Simulation summary

PBEsol gives a neutral missing Cl atom in a sheet of AlCl3 (periodic cell with 32 atoms) a total magnetic moment per cell of 1 μ_B and a maximum atom-resolved spin moment of 0.087 μ_B. r2SCAN+rVV10 gives a neutral native O interstitial ($\mathrm{O_{i}}$) in scandium oxide (Sc$_2$O$_3$) (R$\bar{3}$c) (40-atom cell) a computed largest E$_g$ near the Fermi energy of 4.445 eV and a computed HOMO-LUMO energy gap ΔE$_{HL}$ of 4.445 eV. In the lab, undoped Sc2O3 (Ia-3) shows a band gap of 6.3 eV. PBE predicts that CsK3Pt2C4 (P3m1) has a K$_0$ of 37 GPa. LDA predicts that Tl substituting for Pb in PbSO3 (P21/m) (1 in 6) has a computed largest E$_g$ near the Fermi energy of 3.038 eV and a computed HOMO-LUMO energy gap ΔE$_{HL}$ of 0.000 eV. PBEsol gives the (001) surface of CoP (Pnma) (8.2 Å film) an average DOS within approximately ±0.2 eV of the Fermi level of 0.364 states/eV per atom. LDA predicts that Hf3W3C2N4 (P321) has a computed bandgap energy of 0.00 eV. SevenNet-l3i5 (machine-learned potential) gives a neutral Se vacancy (VSe) in ordered ZnS$_{0.5}$Se$_{0.5}$ (P$\bar{4}$m2) (32-atom cell, from the pure elements) a formation enthalpy of 3.56 eV. PBE gives a neutral Zn vacancy (VZn) in α-zinc thioaluminate (28-atom cell) (remark: doubtful: the moment doesn't fit the electron count, so bands are partly filled on this k-mesh) a total magnetic moment per cell of 1.221 μ_B and a maximum atom-resolved spin moment of 0.123 μ_B. PBE+D3(BJ) predicts that a neutral S vacancy ($\mathrm{Vac_{S}}$) (next to 3 V) in MoVS$_4$ (P$\bar{6}$m2) (24-atom cell, from the pure elements) has a formation enthalpy of 2.05 eV. r2SCAN predicts that cubic perovskite strontium stannate has a mean atomic volume of 13.4 Å^3/atom. In experiments on SrSnO3 (Pnma), the volume is 13.07 Å³/atom (diffraction). HSE06@PBE gives corundum-type indium oxide(0001) (R$\bar{3}$c) (7.3 Å film) a conduction band minimum below the vacuum level of 4.65 eV. As measured, In2O3 (Ia-3) has an electron affinity of 4.3 eV. PBEsol predicts that In$_2$NP(11$\bar{2}$0) (P3m1) (5.7 Å film) has a conduction band minimum below the vacuum level of 4.62 eV. r2SCAN+rVV10 predicts that an atomically thin sheet of ordered WS$_{1.5}$Se$_{0.5}$ (Pm) (1 layer) has an ionization potential of 5.74 eV. PET-OMat-S (machine-learned potential) predicts that a neutral native Se interstitial ($\mathrm{Se_{i}}$) in rock-salt lead selenide (Fm$\bar{3}$m) (32-atom cell, Pb-rich) has a formation enthalpy of 2.96 eV. PBEsol predicts that Au3SbS3 (R3c) has an E$_f$ of -0.12 eV/atom. LDA predicts that LaRu3Si2 (P6/mmm) (remark: doubtful) has an average DOS within approximately ±0.4 eV of the Fermi level of 0.857 states/eV per atom. PBE predicts that a Bi-on-Ge substitution (BiGe) (next to 2 Ge and 2 Si) in ordered Si$_{0.5}$Ge$_{0.375}$Sn$_{0.125}$ (Pm) (16.7% Bi) has a lattice parameter along the a axis of 6.668 Å, a b-axis length of 4.103 Å, a lattice parameter c of 7.140 Å, a mean dopant-site bond length (CN = 4) of 2.712 Å and a volume change per atom of 4.322 %. SevenNet-0 (machine-learned potential) gives neutral Sb on the P site (SbP) in ordered AlP$_{0.25}$Sb$_{0.25}$As$_{0.5}$ (I$\bar{4}$) (32-atom cell, from the pure elements) a formation enthalpy of 1.02 eV. r2SCAN predicts that a B-on-C substitution (BC) (next to 1 Nb, 4 Ta and 1 Ti) in TiTa$_2$NbC$_4$ (Cmmm) (25% B) has a lattice parameter along the a axis of 6.338 Å, a b-axis length of 8.919 Å, a lattice parameter c of 3.167 Å, a mean dopant-site bond length (CN = 6) of 2.248 Å and a volume change per atom of 2.251 %. PBE gives a Pb-on-Au substitution (PbAu) in Na$_5$AuO$_2$S (P4/mmm) (1 in 4) a lattice parameter along the a axis of 4.603 Å, a lattice parameter c of 8.569 Å, a mean dopant-site bond length (CN = 2) of 2.234 Å and a volume change per atom of 0.301 %. PBE gives Hf$_2$NP (R$\bar{3}$m) a lattice parameter along the a axis of 3.408 Å and a lattice parameter c of 17.54 Å. HSE06@PBE predicts that NbNO(1 1 0) (I4$_1$md) (5.6 Å film) has a computed bandgap energy of 3.33 eV. Experimentally, NbNO (P21/c) has an optical gap of 2.1 eV (at an unstated temperature, on a film). PBEsol gives a neutral Se vacancy (VSe) in ordered YTe$_{0.5}$Se$_{0.5}$ (R$\bar{3}$m) (28-atom cell) an average outward relaxation of the first-neighbor shell around the defect of -0.065 Å and a maximum host-atom displacement of 0.078 Å. r2SCAN+D3(BJ) predicts that ordered BiSbSe$_{1.5}$TeS$_{0.5}$ (Pm) (remark: doubtful: the gap is so narrow that the bands may be inverted) has an effective mass of electrons of 0.38 m₀. PBEsol predicts that the (010) surface of SnGeO4 (Cmmm) (9.8 Å film) has a nearest-neighbor distance averaged over all atoms of 1.935 Å, a slab thickness d between the centres of the outermost atoms of 9.031 Å and a separation of the closest pair of atoms of 1.849 Å. PBE gives VSi$_3$C$_4$(11$\bar{2}$0) (P3m1) (7.8 Å film) a nearest-neighbor distance averaged over all atoms of 1.847 Å, a slab thickness d between the centres of the outermost atoms of 6.290 Å and a separation of the closest pair of atoms of 1.771 Å. PBE gives LaYTa$_2$O$_8$ (C2) a computed largest E$_g$ near the Fermi energy of 4.106 eV and a computed HOMO-LUMO energy gap ΔE$_{HL}$ of 4.106 eV. GLLB-SC predicts that SrCdSbF (P4/nmm) has a computed bandgap energy of 1.13 eV. PBE predicts that a neutral Al vacancy (VAl) (site 2 of 3) in ordered Ga$_{0.5}$Al$_{1.5}$O$_3$ (R3) (40-atom cell) has a computed HOMO-LUMO energy gap ΔE$_{HL}$ of 0.000 eV. HSE06@PBE gives α-PbO2-type germanium dioxide(1 0 0) (Pbcn) (4.3 Å film) a computed minimum direct energy gap of 3.724 eV. As measured, bulk GeO2 (rutile, P42/mnm) has a band gap of 4.68 eV. HSE06 gives SC16 gallium arsenide(1 1 0) (Pa$\bar{3}$) (7.3 Å film) (remark: doubtful: the cells may differ in a second way, such as a distortion that only some of them made, so their differences needn't come from the stated change) a computed bandgap energy of 1.23 eV. Experiment gives GaAs (phase not stated) a band gap of 1.5 eV (single crystal, (110) face, n-type, tunneling gap at clean surface region, scanning tunneling spectroscopy). revPBE predicts that ordered W$_{0.25}$Mo$_{0.75}$(1 1 0) (P4/mmm) (9.0 Å film) has an average DOS within approximately ±0.2 eV of the Fermi level of 0.912 states/eV per atom.